Ru<sub>3</sub>CuAl<sub>2</sub> (P3m1, trigonal) | HSE12s+SOC | electronic DOS in a window of about ±0.2 eV centered on the Fermi energy 0.689 states/eV per atom
PdNb2S4Se2 (C2/m), +1% uniaxial strain along [010], other dimensions held | r2SCAN+D3(BJ) | electronic DOS in a window of about ±0.2 eV centered on the Fermi energy 0.168 states/eV per atom | ΔE vs. the undeformed cell 1.021 meV per atom | uniaxial stress σ (positive in tension) 1.558 GPa
AuInBi (P6<sub>3</sub>mc, hexagonal) | WC | electronic DOS in a window of about ±0.2 eV centered on the Fermi energy 0.501 states/eV per atom
Pd5Zn2Cu (I4/mmm), on the lattice of Pd5Au2Cu | r2SCAN+SOC (remark: doubtful) | electronic DOS in a window of about ±0.2 eV centered on the Fermi energy 0.684 states/eV per atom
Mn<sub>2</sub>GeSe<sub>4</sub> (Cmmm, orthorhombic) | optB86b-vdW (remark: not the ground state) | electronic DOS in a window of about ±0.2 eV centered on the Fermi energy 0.402 states/eV per atom | max. atomic spin moment m<sub>s</sub> 3.977 μB
Ba<sub>2</sub>ZnCu (P4/mmm, tetragonal) | rev-vdW-DF2 | electronic DOS in a window of about ±0.2 eV centered on the Fermi energy 1.095 states/eV per atom
Au<sub>4</sub>SnSb (C2/m, monoclinic) | hybrid DFT (HSE06) | electronic DOS in a window of about ±0.2 eV centered on the Fermi energy 0.333 states/eV per atom
Mn<sub>3</sub>Si (Fm-3m, cubic), under uniaxial strain of -2.4% in the [001] direction | AM05+SOC (remark: doubtful) | electronic DOS in a window of about ±0.2 eV centered on the Fermi energy 1.077 states/eV per atom | max. atomic spin moment m<sub>s</sub> 2.135 μB | largest single-atom μ<sub>orb</sub> (magnitude) 0.013 μB; vs experiment: Mn3Si (Fm-3m): ordered moment 1.72 μB (for Mn, the larger of two Mn sites' moments, at a low temperature, by neutron diffraction, on a single crystal)
VW<sub>2</sub> (I4/mmm, tetragonal) | DFT-LDA | electronic DOS in a window of about ±0.2 eV centered on the Fermi energy 0.446 states/eV per atom | mean Fermi velocity ⟨v<sub>F</sub>⟩ 7.002 10⁵ m/s
TiCuAl<sub>2</sub> (Fm-3m, cubic) | HISS | electronic DOS in a window of about ±0.2 eV centered on the Fermi energy 0.555 states/eV per atom | mean Fermi velocity ⟨v<sub>F</sub>⟩ 3.969 10⁵ m/s
Mo<sub>2</sub>CSi (Pmn2<sub>1</sub>, orthorhombic) | DFT (r2SCAN) | electronic DOS in a window of about ±0.2 eV centered on the Fermi energy 0.542 states/eV per atom
LaMgPd<sub>2</sub>Zn (I-4m2, tetragonal), in the SrMgPd<sub>2</sub>Zn lattice | DFT (r2SCAN) | electronic DOS in a window of about ±0.2 eV centered on the Fermi energy 0.503 states/eV per atom | unscreened plasma energy averaged over polarisation directions 4.924 eV | ab-plane unscreened plasma frequency 5.145 eV | intraband plasma frequency ω<sub>p</sub> (E ∥ c) 4.451 eV | direction-averaged ρλ 13.62 10⁻¹⁶ Ω m² | in-plane ρλ product 12.50 10⁻¹⁶ Ω m²
ScAgZnAl (F-43m, cubic), (001) in-plane biaxial strain of +2% | DFT (r2SCAN) (remark: doubtful: the average over energy may be far from the value at the Fermi level itself, and can even change the other way) | electronic DOS in a window of about ±0.2 eV centered on the Fermi energy 0.295 states/eV per atom
RuNi<sub>2</sub>Cu (P-6m2, hexagonal), +1% biaxial (11-20) strain at constant perpendicular cell length | DFT (r2SCAN) | electronic DOS in a window of about ±0.2 eV centered on the Fermi energy 1.011 states/eV per atom | mean Fermi velocity ⟨v<sub>F</sub>⟩ 3.401 10⁵ m/s | ΔE vs. the undeformed cell 3.708 meV per atom | mean biaxial stress (tension positive) 4.885 GPa
V2Co (Fmmm) | DFT (PBEsol) | electronic DOS in a window of about ±0.2 eV centered on the Fermi energy 1.355 states/eV per atom | mean Fermi velocity ⟨v<sub>F</sub>⟩ 2.760 10⁵ m/s | Hill shear modulus 69.39 GPa | E<sub>Hill</sub> 188.8 GPa | Hill-averaged Poisson ratio 0.361 | longitudinal wave velocity of the polycrystalline aggregate 6.504 km s⁻¹
BaCaMg<sub>2</sub>In<sub>2</sub> (P-3m1, trigonal) | r2SCAN-L | electronic DOS in a window of about ±0.2 eV centered on the Fermi energy 0.557 states/eV per atom
GdSnC (P4/nmm, tetragonal), in the GdSnO lattice | DFT (PBEsol) | electronic DOS in a window of about ±0.2 eV centered on the Fermi energy 0.655 states/eV per atom | max. atomic spin moment m<sub>s</sub> 6.770 μB
NiAl<sub>3</sub> (C2/m, monoclinic), under uniaxial strain of +2% in the [100] direction | r2SCAN+rVV10 | electronic DOS in a window of about ±0.2 eV centered on the Fermi energy 0.449 states/eV per atom | mean Fermi velocity ⟨v<sub>F</sub>⟩ 6.927 10⁵ m/s
CrGeN2 (P63/mmc) | OFR2 | electronic DOS in a window of about ±0.2 eV centered on the Fermi energy 0.337 states/eV per atom
IrRu<sub>7</sub> (Fm-3m, cubic) | DFT (PBEsol) | electronic DOS in a window of about ±0.2 eV centered on the Fermi energy 0.966 states/eV per atom | Hill shear modulus 221.1 GPa | E<sub>Hill</sub> 547.8 GPa | elastic stiffness c11 554.1 GPa | elastic stiffness c12 247.5 GPa | elastic stiffness c44 282.6 GPa
Sr2Co3O5 (Immm) | mBEEF | electronic DOS in a window of about ±0.2 eV centered on the Fermi energy 0.583 states/eV per atom | degree of spin polarisation around E<sub>F</sub> -72.66 % | max. atomic spin moment m<sub>s</sub> 2.482 μB
TiCu<sub>2</sub>Zn (F-43m, cubic) | hybrid DFT (HSE06) | electronic DOS in a window of about ±0.2 eV centered on the Fermi energy 0.321 states/eV per atom | mean Fermi velocity ⟨v<sub>F</sub>⟩ 5.203 10⁵ m/s
FeSi<sub>2</sub> (Fm-3m, cubic), +3.6% biaxial (001) strain at constant perpendicular cell length | DFT (PBEsol) | electronic DOS in a window of about ±0.2 eV centered on the Fermi energy 0.921 states/eV per atom | mean Fermi velocity ⟨v<sub>F</sub>⟩ 3.869 10⁵ m/s | ΔE vs. the undeformed cell 36.54 meV per atom | mean biaxial stress (tension positive) 11.95 GPa
Ta<sub>2</sub>Pb (I4/mmm, tetragonal) | DFT (r2SCAN) | electronic DOS in a window of about ±0.2 eV centered on the Fermi energy 0.363 states/eV per atom | mean Fermi velocity ⟨v<sub>F</sub>⟩ 5.571 10⁵ m/s